Calculated properties

When matlockite-type SrFCl is calculated with GGA-PBEsol, the bulk modulus K is 55 GPa. In the lab, it shows a bulk modulus of 61 GPa. When rhombohedral BaTiO3 (R3m) (+3% uniaxial strain along [0001], other dimensions held) is calculated with LDA, the effective mass of electrons is 1.06 m0. As measured, unstrained BaTiO3 (P4mm) has an electron mass of 6.5 m_e. We ran SCAN on L12 HfRh3 and found that its cell volume per atom is 14.7 Å³ per atom. Measurements on it find a volume of 14.96 Å³/atom (diffraction). When AlAs (uniaxial strain ε = -0.5% along [111]) is calculated with GGA-PBEsol, the bulk modulus K is 73 GPa. In experiments on unstrained AlAs (F-43m), the bulk modulus is 77.2 GPa. When cubic BAs (F-43m) is calculated with GFN1-xTB (tight binding) (remark: without LO-TO splitting), the highest phonon wavenumber at q = 0 (without LO–TO splitting) is 703 cm⁻¹. Measurements on it find a highest zone-centre phonon of 698 cm⁻¹ (zinc blende, single crystal, 294 K, Raman spectroscopy). We ran LDA on wurtzite MgS (P6_3mc) and found that its cell volume per atom is 21.8 Å³ per atom. Experiment gives MgS (Fm-3m) a volume of 17.61 Å³/atom (diffraction). We ran LDA (VWN) on fluorite-type CoSi2 (at 10 GPa) and found that its theoretical E_gap is 0.00 eV. When AlB2-type YB2 is calculated with GGA-PBE, the electronic density of states near the Fermi level (within about 0.2 eV) is 0.321 states/eV per atom and the Fermi velocity averaged over the Fermi surface is 6.083 10⁵ m/s. We ran PET-OMat-S (machine-learned potential) on C15 HfZn2 (+1.6% isotropic strain within the (001) plane) and found that its cell volume per atom is 16.9 Å³ per atom. As measured, unstrained HfZn2 (Fd-3m) has a volume of 16.34 Å³/atom (diffraction). When ZnSe (uniaxial strain ε = -2.4% along [001]) is calculated with rev-vdW-DF2, the cell volume per atom is 23.4 Å³ per atom. When unstrained ZnSe (F-43m) is measured, the volume is 22.76 Å³/atom (diffraction). When zinc-blende SiGe (F-43m) (-1.6% biaxial strain in the (001) plane) is calculated with LDA (remark: without LO-TO splitting), the highest phonon wavenumber at q = 0 (without LO–TO splitting) is 427 cm⁻¹. Measurements on Si0.5Ge0.5 (diamond-type random alloy, Fd-3m) find a highest zone-centre phonon of 490 cm⁻¹ (film, 300 K, Raman scattering). When MgZnO2 (Cm) is calculated with GGA-PBE, the enthalpy of formation is -2.03 eV per atom. When Y2C (R-3m) (-1.5% uniaxial strain along [0001]) is calculated with GGA-PBEsol, the cell volume per atom is 22.1 Å³ per atom. Measurements on unstrained Y2C (R-3m) find a volume of 22.71 Å³/atom (diffraction). When AlBP2 (R3m) is calculated with HSE06, the theoretical minimum direct energy gap is 2.355 eV. We ran PET-OMAD-S (machine-learned potential) on NbMo3 (Fm-3m) and found that its enthalpy of formation is -0.08 eV per atom. When ScAl2N3 (P3m1) (with the lattice vectors of GaAl2N3) is calculated with r²SCAN+SOC, the orientationally averaged effective hole mass (harmonic average) is 1.598 m0. When AlB3N4 (P-43m) is calculated with GFN1-xTB (tight binding), the cell volume per atom is 7.2 Å³ per atom. We ran GGA-PBEsol on Zn2STe (R3m) (+1.5% isotropic strain within the (0001) plane) and found that its bulk modulus K is 55 GPa. We ran GGA-PBE on β-Sn (I41/amd) (at 4 GPa) and found that its electronic density of states near the Fermi level (within about 0.2 eV) is 0.458 states/eV per atom, its Fermi velocity averaged over the Fermi surface is 13.06 10⁵ m/s, its isotropically averaged Drude plasma energy is 9.278 eV, its free-carrier plasma energy in the ab plane is 9.543 eV, its Drude plasma energy ħω_p along the c axis is 8.726 eV and its orientationally averaged ρλ figure of merit is 8.149 10⁻¹⁶ Ω m². When cubic AlP is calculated with GGA-PBEsol, the lattice parameter along the a axis is 5.469 Å, the D_calc is 2.353 g/cm³ and the average nearest-neighbor distance is 2.368 Å. Experiment gives AlP (F-43m) a = 5.467 Å and a density of 2.4 g/cm³ (cubic, 300 K). When TaAl2 (I4/mmm) is calculated with GGA-PBEsol, the cell volume per atom is 16.4 Å³ per atom. When hexagonal WC (+0.75% isotropic strain within the (10-10) plane) is calculated with GGA-PBEsol, the electronic density of states near the Fermi level (within about 0.2 eV) is 0.143 states/eV per atom, the isotropically averaged Drude plasma energy is 3.206 eV, the orientationally averaged ρλ figure of merit is 26.30 10⁻¹⁶ Ω m², the strain energy E_s is 3.137 meV/atom and the ⟨σ_∥⟩ (tension positive) is 6.580 GPa. We ran LDA on α′-Ag3In (Pm-3m) (at 2.5 GPa) (remark: doubtful) and found that its electronic density of states near the Fermi level (within about 0.2 eV) is 0.278 states/eV per atom. When rhombohedral Al4C3 (uniaxial strain ε = +1.5% along [0001]) is calculated with GGA-PBEsol, the lattice parameter along the a axis is 3.333 Å, the cell length c is 25.36 Å, the D_calc is 2.940 g/cm³, the average nearest-neighbor distance is 1.978 Å, the minimum first-shell distance around Al is 1.941 Å and the longest Al–X distance (X = first-shell neighbor) is 2.202 Å. In experiments on unstrained Al4C3 (hexagonal, R-3m), the density is 2.95 g/cm³ (298 K). In experiments on unstrained Al4C3 (rhombohedral, R-3m), a = 3.325, c = 24.94 Å. When ZrSiSe (P4/nmm) is calculated with GGA-PBEsol (remark: without LO-TO splitting), the highest phonon wavenumber at q = 0 (without LO–TO splitting) is 337 cm⁻¹. We ran r²SCAN on WC-type MoN (P-6m2) and found that its electronic density of states near the Fermi level (within about 0.2 eV) is 0.531 states/eV per atom, its Fermi velocity averaged over the Fermi surface is 6.455 10⁵ m/s, its isotropically averaged Drude plasma energy is 7.764 eV, its free-carrier plasma energy in the ab plane is 7.337 eV, its Drude plasma energy ħω_p along the c axis is 8.555 eV and its orientationally averaged ρλ figure of merit is 5.534 10⁻¹⁶ Ω m². When Ir2Sb (Fm-3m) is calculated with r²SCAN, the bulk modulus K is 218 GPa. When Hf2N2S (P-3m1) (at 9 GPa) is calculated with GGA-PBEsol (remark: doubtful), the average κ_L at room temperature is 19.69 W/m-K, the lattice thermal conductivity κ_⊥ (normal to c) at room temperature is 22.39 W/m-K and the mean κ_lat of the monoisotopic crystal at room temperature is 20.01 W/m-K. We ran AM05 on stishovite (SiO2) and found that its theoretical E_gap is 5.41 eV. When SiO2 (P42/mnm) is measured, the optical gap is 8.75 eV (single crystal, 290 K, optical absorption threshold). We ran GGA-PBEsol on zinc-blende InP (F-43m) (at 4 GPa) (remark: without LO-TO splitting) and found that its highest phonon wavenumber at q = 0 (without LO–TO splitting) is 317 cm⁻¹. Experiment gives InP (zinc blende, F-43m) at ambient pressure a highest zone-centre phonon of 305 cm⁻¹ (single crystal, 300 K, Raman scattering). We ran GGA-PBEsol on L12 LaPd3 (Pm-3m) and found that its electronic density of states near the Fermi level (within about 0.2 eV) is 0.249 states/eV per atom, its Fermi velocity averaged over the Fermi surface is 7.189 10⁵ m/s, its G_VRH is 52.39 GPa, its VRH Young's modulus is 138.7 GPa, its C11 is 190.3 GPa and its C12 is 101.7 GPa. When hexagonal MgB2 (uniaxial strain ε = -1.6% along [0001]) is calculated with CHGNet 0.3.0 (machine-learned potential), the strain energy E_s is 1.103 meV/atom and the uniaxial stress (tension positive) is -1.898 GPa.